Simulation summary

orthorhombic AlGaZnO4 (Cmcm, #63), (100) surface by DFT-r2SCAN (remark: may be polar) → E_surf 2.9 J/m2
rhombohedral ZnSiF6 (R-3, #148) by DFT-r2SCAN → computed band gap Eg 6.9 eV
rhombohedral Mg2LuSbO6 (R3, #146), (0001) surface by DFT-r2SCAN (remark: may be polar) → E_surf 1.6 J/m2
WC-type NbN, (10-11) surface by DFT-r2SCAN → E_surf 3.0 J/m2
tetragonal ZrHf4N5 (I4/m, #87), (001) surface by RPBE (remark: on (001), N next to Hf, H to N) → final-state energy EFS for NH3 dissociation (adjacent fragments, RPBE) 0.08 eV
TaW8 (I4/mmm), (211) surface by r²SCAN+rVV10 → vacuum work function 4.5 eV
monoclinic Mn3OF5 (C2/m, #12) by r²SCAN+U → computed band gap Eg 1.2 eV
orthorhombic Ti4MgN5 (Immm, #71) by r²SCAN+rVV10 → average volume per atom 9 A^3/atom
tetragonal Cu2AgAsSe4 (I-42m, #121) by r²SCAN+rVV10 → E_form -0.1 eV atom⁻¹
Y3RuCu2 (P-3m1) by DFT-r2SCAN → total magnetic moment per atom 0.0 Bohr magnetons per atom
TaFe2 (P63/mmc) by DFT-r2SCAN → elastic shear modulus 103 GPa, elastic modulus 263 GPa; vs expt.: Young's modulus = 282 GPa (nanoindentation)
CdGa4As4Se (R3m) by G₀W₀@r²SCAN → computed QP gap at the G0W0 level 1.17 eV
tetragonal Al2Ba4NaB8O18Br3 (P42nm, #102), (110) surface by DFT-r2SCAN → E_surf 0.8 J/m2
triclinic Nb3K2F9 (P-1, #2) by DFT-HSE06 → computed band gap Eg 2.2 eV
YPt8 (I4/mmm) by DFT-r2SCAN → mass density 18.86 g/cm³, atomization energy per atom 5.95 eV atom⁻¹, electronic DOS g(EF) 1.07 per eV per atom
hexagonal Ga2Se3 (P61, #169) by DFT-r2SCAN → mass density 4.92 g/cm³, energy relative to competing phases -16 meV/atom, atomization energy per atom 3.35 eV atom⁻¹; vs expt.: Ga2Se3 (phase not stated): cohesive energy = 3.37 eV per atom (heats of formation)